Simulation summary

formula & space group & expt. & method & V/N [Å³ per atom] \\
\hline
SrCd2TeO6 & P21 & - & r²SCAN+rVV10 & 13 \\
LiCaCo(OH)6 & R3 & - & r²SCAN+rVV10 & 8 \\
Fe$_3$Ir$_3$Ga$_2$ & P$\bar{4}$m2, tetragonal & - & r²SCAN & 13 \\
tetragonal Ruddlesden-Popper Sr$_3$Hf$_2$O$_7$ & - & - & r²SCANh & 15 \\
Ca3(CN2)Te2 & C2/m & - & r²SCAN+rVV10 & 23 \\
CsHgF & Pnma, orthorhombic & - & r²SCAN & 30 \\
IrTeBr & P3m1, trigonal & - & r²SCAN+rVV10 & 25 \\
ThCrP & P4/nmm, tetragonal & - & r²SCAN & 20 \\
trirutile Ta$_2$VO$_6$ & - & volume = 11.05 Å³/atom (diffraction) & r²SCAN+U & 12 \\
LiCaC2N & Cm & - & r²SCAN+rVV10 & 12 \\
Ba$_2$CoO$_3$I & P4/nmm, tetragonal & - & r²SCAN+U+rVV10 & 20 \\
LuV$_2$B$_6$ & P6/mmm, hexagonal & - & r²SCAN & 9 \\
Mg$_2$Pt$_3$Al & P4/mmm, tetragonal & - & r²SCAN & 15 \\
Be$_3$CrO$_5$H & P$\bar{3}$m1, trigonal & - & r²SCAN+rVV10 & 7 \\
BaMnSbAs & Imm2, orthorhombic & - & r²SCAN+rVV10 & 28 \\
ZnAl2S4 & R3m & ZnAl2S4 (Fd-3m): volume = 17.88 Å³/atom (diffraction) & r²SCANh & 20 \\